SevenNet-0 (machine-learned potential) gives Re1 Ru2 Si2 Y1 in Cmmm, orthorhombic (remark: without LO-TO splitting) a highest zone-center phonon of 357 cm⁻¹. PBE+D3(BJ) predicts that cubic InAs in F-43m, cubic (remark: without LO-TO splitting) has a highest zone-center phonon of 211 cm⁻¹. In the lab, InAs (F-43m) shows a highest zone-centre phonon of 215 cm⁻¹ (polycrystal, far-infrared reflectivity). GGA-PBE gives a freestanding sheet of ordered InSe0.5S0.5 (-1% biaxial strain in its plane) (remark: without LO-TO splitting) a highest zone-center phonon of 270 cm⁻¹. PBE+D3(BJ) gives ordered WS0.5Se1.5 in P-6m2, hexagonal (remark: without LO-TO splitting) a highest zone-center phonon of 413 cm⁻¹.